Q: What does rev-vdW-DF2 give for orthorhombic GeS [#62] (remark: doubtful)?
A: The reciprocal of the direction-averaged inverse hole effective mass is 0.474 mₑ.
Measurements on it find a hole mass of 2.44 m_e (orthorhombic layered, along c, 77 K, ARPES).